* In2Ga3As4Sb (#160): r2SCAN meta-GGA V/N 26.3 Å³ per atom
* PdSn3 (Cmce): GGA-PBEsol V/N 22.3 Å³ per atom; vs lab value: volume = 22.60 Å³/atom (diffraction)
* barium lead titanium oxide BaPbTi2O6 (#38), +0.8% uniaxial strain along [010]: PET-OMAD-S (machine-learned potential) V/N 12.6 Å³ per atom
* Sc4Rh8Zn2InGa (#139): r2SCAN meta-GGA V/N 15.3 Å³ per atom
* lanthanum yttrium aluminum oxide La4Y3AlO12 (#2), -2.4% biaxial strain in the (100) plane: GGA-PBEsol V/N 13.6 Å³ per atom
* monoclinic Y2O3 (C2/m): r2SCAN meta-GGA V/N 13.8 Å³ per atom; vs lab value: Y2O3 (Ia-3): volume = 14.81 Å³/atom (diffraction)
* calcium magnesium palladium silicide CaMgPd2Si2 (#164): r2SCAN meta-GGA V/N 18.2 Å³ per atom
* Rh8Au intermetallic (#139): SevenNet-l3i5 (machine-learned potential) V/N 14.6 Å³ per atom
* calcium gold arsenide CaAuAs (#187), -1.2% uniaxial strain along [1-100]: r2SCAN meta-GGA V/N 22.7 Å³ per atom
* nickel gallium germanide Ni4Ga3Ge (#146): GGA-PBEsol V/N 12.2 Å³ per atom
* tantalum rhenium telluride Ta4ReTe10 (#8), -1% biaxial strain in the (001) plane: rVV10 V/N 27.4 Å³ per atom
* C10H4Cl2N2S (P-1), at 3 GPa: HSE06+D3 V/N 11.1 Å³ per atom; vs lab value: C10H4Cl2N2S (P-1) at ambient pressure: volume = 13.25 Å³/atom (299 K, diffraction)